Calculated properties

crystal; symmetry; method; remark; mean atomic volume [Å³/atom]; experimental value
BaCu2PdO4; Ama2; MACE-MPA-0 (machine-learned potential); -; 13.2; -
AuBi; P63/mmc; r2SCAN+SOC; -; 25.7; -
MgSc₂Si₂; P4/mbm; DFT-PBEsol; -; 18.2; -
GaAl₃BAs₅; Imm2; DFT-HSE06; -; 20.9; -
Cs₂SrCdAs₂; P4̄m2; PBEsol+D3; -; 33.4; -
Cr₄Ru₈Be₃Sn; Pm3̄m; DFT (LDA); -; 12.1; -
SnSeS; Pc; r2SCAN+D3(BJ); -; 29.5; -
InSb2; P6/mmm; DFT-r2SCAN; -; 27.9; -
W₅MoAl₂; P4̄m2; PET-OMat-S (machine-learned potential); -; 15.6; -
BaPt₂P₃; P2₁/c; PET-OMat-S (machine-learned potential); -; 23.1; -
Hg₂ZnTe₃; Cc; DFT-r2SCAN; -; 32.9; -
demicheleite-(Cl) (BiSCl); -; rev-vdW-DF2; -; 25.7; volume = 25.79 Å³/atom (diffraction)
MgH₂OCl₂; Pnma; DFT-r2SCAN; -; 15.1; -
Sc₃PdAl₃Si₂; P6̄2m; DFT-PBEsol; -; 16.8; -
CrCo₅; P1; DFT-r2SCAN; doubtful; 10.9; -
AgCuF3; Pnma; SevenNet-l3i5 (machine-learned potential); -; 12.8; -
Pt₃Sn₄; C2/m; r2SCAN+SOC; -; 20.8; -
CaSnSeS; I-4m2; DFT-r2SCAN; -; 25.4; -
Ti5In4; I4/mmm; MACE-MPA-0 (machine-learned potential); -; 19.4; -
Ti₂V₃Ir; R3̄m; r2SCAN+SOC; -; 14.8; -
ScCuIn; P6̄2m; DFT-PBEsol; -; 18.0; -
AcLaTl₂TeSe₃; Pm; DFT-PBEsol; -; 33.2; -
BaSeS; P2₁/m; rev-vdW-DF2; -; 29.8; -
Cu2CdSiS4; I-42m; r2SCAN+SOC; -; 19.1; Cu2CdSiS4 (Pmn21): volume = 19.24 Å³/atom (diffraction)
Nb₅CrW₄; Cm; MACE-MPA-0 (machine-learned potential); -; 16.6; -
SnO₂; Pnma; DFT-PBEsol; -; 11.7; SnO2 (P42/mnm): volume = 11.91 Å³/atom (diffraction)
Ti₁₂Zn₂AlGa; Fm3̄; DFT-r2SCAN; -; 16.2; -
K2Ir2Te3Se; Cm; DFT-r2SCAN; -; 26.9; -
Cs₂CaZn₂SeS₃; Cm; DFT-HSE06; -; 27.9; -
Cu₂HgSnSTe₃; Cm; MACE-MPA-0 (machine-learned potential); -; 28.8; -
Sc2CF2; R-3m; SevenNet-l3i5+D3(BJ) (machine-learned potential); -; 12.8; -
TaNb₂W₂Mo; Cmmm; DFT-r2SCAN; -; 16.7; -